Simulation summary

MoNbSe₄ (Cmmm), lattice fixed to that of MoVSe₄
functional: vdW-DF
density of states N(E) averaged over approximately EF ± 0.2 eV: 0.712 states/eV per atom

antiperovskite AlLa₃N (Pm3̄m)
functional: PBEsol
density of states N(E) averaged over approximately EF ± 0.2 eV: 0.534 states/eV per atom

AlC₄Hf₂Ti (Pmmm), uniaxial strain ∥ [100]: +1%
functional: LAK
density of states N(E) averaged over approximately EF ± 0.2 eV: 0.322 states/eV per atom

Au3Zn3SnGe (Pm)
functional: PBEsol
density of states N(E) averaged over approximately EF ± 0.2 eV: 0.308 states/eV per atom

O₄SeZn (F4̄3m)
functional: PBE
remark: doubtful
density of states N(E) averaged over approximately EF ± 0.2 eV: 0.589 states/eV per atom

C₅Ta₄V (R3̄m)
functional: PBEsol
density of states N(E) averaged over approximately EF ± 0.2 eV: 0.382 states/eV per atom

CoIr (R3̄m), ε = +1.6% along [112̄0], all other strain components zero
functional: PBE
remark: not the ground state
density of states N(E) averaged over approximately EF ± 0.2 eV: 1.441 states/eV per atom
Fermi velocity averaged over the Fermi surface: 3.786 10⁵ m/s
spin polarization near the Fermi level: -15.49 %
largest local magnetic moment (spin contribution): 1.570 μB
strain-induced change in total energy: 4.943 meV/atom
stress along the uniaxial loading direction (positive for tension): 7.627 GPa

Al₄MoTi (Amm2), (010) biaxial strain, ε = +2%
functional: RPBE
density of states N(E) averaged over approximately EF ± 0.2 eV: 0.645 states/eV per atom

C₂NbTaV (R3m), ε = +2.25% along [0001], all other strain components zero
functional: r2SCAN
density of states N(E) averaged over approximately EF ± 0.2 eV: 0.393 states/eV per atom
strain-induced change in total energy: 8.634 meV/atom
stress along the uniaxial loading direction (positive for tension): 10.04 GPa

MoN₂V (P6̄m2), lattice fixed to that of NbMoN₂
functional: PBE
density of states N(E) averaged over approximately EF ± 0.2 eV: 0.724 states/eV per atom

GeVCSn (P-4m2), on the lattice of GeSiCSn
functional: LDA
density of states N(E) averaged over approximately EF ± 0.2 eV: 0.616 states/eV per atom
largest local magnetic moment (spin contribution): 0.000 μB

CaNb₂O₆Sr (P4/mmm)
functional: revTPSS
remark: doubtful
density of states N(E) averaged over approximately EF ± 0.2 eV: 0.242 states/eV per atom

AsIn₂N (P4̄m2)
functional: LDA
density of states N(E) averaged over approximately EF ± 0.2 eV: 0.156 states/eV per atom
Fermi velocity averaged over the Fermi surface: 2.964 10⁵ m/s

CrP₂ (P6/mmm)
functional: RPBE
remark: not the ground state
density of states N(E) averaged over approximately EF ± 0.2 eV: 0.916 states/eV per atom
Fermi velocity averaged over the Fermi surface: 4.008 10⁵ m/s
spin polarization near the Fermi level: 40.52 %
largest local magnetic moment (spin contribution): 2.052 μB

La2Bi (I4/mmm)
functional: rSCAN
density of states N(E) averaged over approximately EF ± 0.2 eV: 1.235 states/eV per atom

CTi (Fm3̄m), lattice fixed to that of TiN
functional: PBE
density of states N(E) averaged over approximately EF ± 0.2 eV: 0.141 states/eV per atom

Sn5SSe4 (Immm), on the lattice of Ge5SSe4
functional: r2SCAN
density of states N(E) averaged over approximately EF ± 0.2 eV: 0.071 states/eV per atom

Cu₂IrNi (Pmm2)
functional: r2SCAN
density of states N(E) averaged over approximately EF ± 0.2 eV: 1.120 states/eV per atom
Fermi velocity averaged over the Fermi surface: 2.547 10⁵ m/s

A15 AlMo₃ (Pm3̄n), (001) biaxial strain, ε = -1.2%
functional: LDA (VWN)
density of states N(E) averaged over approximately EF ± 0.2 eV: 0.421 states/eV per atom

face-centered cubic Pt
functional: WC
density of states N(E) averaged over approximately EF ± 0.2 eV: 1.833 states/eV per atom
Fermi velocity averaged over the Fermi surface: 4.217 10⁵ m/s
G_Hill: 66.74 GPa
VRH Young's modulus: 185.3 GPa
C11: 343.1 GPa
C12: 244.3 GPa
experiment: shear modulus = 64 GPa (fcc), Young's modulus = 168 GPa (293 K), C11 = 347 GPa (cubic, single crystal, 298 K), C12 = 251 GPa (cubic, single crystal, 298 K)

Ga₂Th (P6/mmm), (0001) biaxial strain, ε = -1.5%
functional: r2SCAN
density of states N(E) averaged over approximately EF ± 0.2 eV: 0.248 states/eV per atom
Fermi velocity averaged over the Fermi surface: 5.166 10⁵ m/s
strain-induced change in total energy: 5.909 meV/atom
average in-plane stress (σxx + σyy)/2 (tensile > 0): -3.022 GPa

Co₃Pd (R3̄m)
functional: WC
density of states N(E) averaged over approximately EF ± 0.2 eV: 1.163 states/eV per atom
Fermi velocity averaged over the Fermi surface: 2.872 10⁵ m/s
spin polarization near the Fermi level: -71.23 %
largest local magnetic moment (spin contribution): 1.810 μB

Al₂GaNi₂ (P3m1)
functional: PBEsol
density of states N(E) averaged over approximately EF ± 0.2 eV: 0.268 states/eV per atom

C₄MgOs₂Zr (P4mm)
functional: PBE
density of states N(E) averaged over approximately EF ± 0.2 eV: 0.518 states/eV per atom

Co₃PtS₂Si (R3̄m), at a pressure of 20 GPa
functional: PBEsol
density of states N(E) averaged over approximately EF ± 0.2 eV: 0.909 states/eV per atom
spin polarization near the Fermi level: 5.21 %
largest local magnetic moment (spin contribution): 0.414 μB

ReSSe, freestanding sheet, lattice fixed to that of WSSe
functional: r2SCAN
density of states N(E) averaged over approximately EF ± 0.2 eV: 1.088 states/eV per atom

Co₂DyGeSn (I4mm)
functional: PBE
density of states N(E) averaged over approximately EF ± 0.2 eV: 1.609 states/eV per atom
spin polarization near the Fermi level: -52.00 %
largest local magnetic moment (spin contribution): 4.562 μB

Co3Cu3Sn2 (R-3m)
functional: LDA
density of states N(E) averaged over approximately EF ± 0.2 eV: 0.881 states/eV per atom
spin polarization near the Fermi level: -51.42 %
largest local magnetic moment (spin contribution): 1.371 μB

TiFeSb (F-43m)
functional: rSCAN
remark: doubtful
density of states N(E) averaged over approximately EF ± 0.2 eV: 0.448 states/eV per atom
Fermi velocity averaged over the Fermi surface: 3.700 10⁵ m/s
spin polarization near the Fermi level: -83.89 %
largest local magnetic moment (spin contribution): 1.994 μB

MnMoO₆Sr₂ (P4/mmm)
functional: LDA
density of states N(E) averaged over approximately EF ± 0.2 eV: 0.264 states/eV per atom
spin polarization near the Fermi level: -1.70 %
largest local magnetic moment (spin contribution): 2.425 μB
experiment: MnMoO6Sr2 (P21/c): ordered moment = 4.17 μB (for Mn, 1.8 K, neutron powder diffraction)

Si₂Sn (Imma), +1.5% shear, axes [100] and [001]
functional: PBE
density of states N(E) averaged over approximately EF ± 0.2 eV: 0.130 states/eV per atom
strain-induced change in total energy: 0.880 meV/atom
shear stress: 0.744 GPa

HgSeSnTe, freestanding sheet, uniaxial strain of +1.5% in the sheet plane, transverse to the shortest primitive vector
functional: PBE
remark: doubtful: the k-mesh, or the interpolation on it, may be too coarse
density of states N(E) averaged over approximately EF ± 0.2 eV: 0.352 states/eV per atom